Calculated properties

formula; space group; theory; remark; result; lab value
double perovskite CaO6Sr2W; P21/c, #14; DFT-r2SCAN; -; E_f -3.07 eV atom⁻¹; -
alpha-Mn3O4; -; revPBE+D3; D3 may have made this false; computed bandgap energy 0.84 eV; -
B11 AgTi; -; AM05; -; average volume per atom 16.6 Å3/atom; AgTi (P4/mmm): volume = 17.17 Å³/atom (diffraction)
B3Ba6BiS12; P21/c, #14; DFT-PBE; -; average volume per atom 26.4 Å3/atom; volume = 25.68 Å³/atom (293 K, diffraction)